Calculated properties

When CuGaRu (I4mm) is calculated with PET-OMAD-S (machine-learned potential), the bulk modulus B0 is 183 GPa.
When AlGa2P3 (P3m1) is calculated with HSE06@PBE, the calculated Eg is 2.25 eV.
When HfN4Nb3 (Pmm2) ((010) biaxial strain, ε = +1.5%) is calculated with LDA, the density of states N(E) averaged over approximately EF ± 0.2 eV is 0.348 states/eV per atom.
We ran PW91 on InAlN2 (P3m1) and found that its harmonic mean of the directional hole effective masses is 0.503 m_0.
We ran GGA-PBEsol on CoO4Pb2Zn (P4/mmm) and found that its density of states N(E) averaged over approximately EF ± 0.2 eV is 0.491 states/eV per atom, its spin polarization near the Fermi level is -69.93 % and its largest on-site spin moment is 1.756 Bohr magnetons.
When 1T-PtSe2 is calculated with vdW-DF-cx, the cell volume per atom is 20.8 A^3/atom. In the lab, it shows a volume of 20.18 Å³/atom (diffraction).
We ran GGA-PBE on CsCl-type RhTi and found that its heat of formation is -0.72 eV per atom. When RhTi (phase not stated) is measured, the formation enthalpy is -143 kJ/mol (calorimetry at 1400 K, high-temperature mixing calorimetry).
We ran GGA-PBE on Ge11Si (P3m1) (-1.5% uniaxial deformation along [11-20]) and found that its a-axis lattice constant is 4.035 Å, its unit cell dimension c is 20.03 Å, its ρ is 4.909 g cm⁻³, its nearest-neighbor distance averaged over all atoms is 2.462 Å, its shortest Si–neighbor distance in the first coordination shell is 2.440 Å and its maximum first-shell Si–neighbour separation r_max is 2.460 Å.
When 6H-CGe (P63mc before relaxation) is calculated with r²SCAN+D3(BJ) (remark: doubtful: it includes the strain energy of another functional's geometry), the energy relative to the P63/mmc phase is -542.6 meV/atom.
We ran GGA-PBEsol on In5Sn (R32) ((0001) biaxial strain, ε = +2%) and found that its perpendicular strain ε⊥ along the (0001) normal is -2.425 %.
When GeN4Si2 (I-42d) is calculated with GGA-PBEsol (remark: doubtful: it includes the strain energy of another functional's geometry), the heat of formation is -0.92 eV per atom.
When KEuHfCrO6 (F-43m) is calculated with HSE, the calculated Eg is 0.00 eV.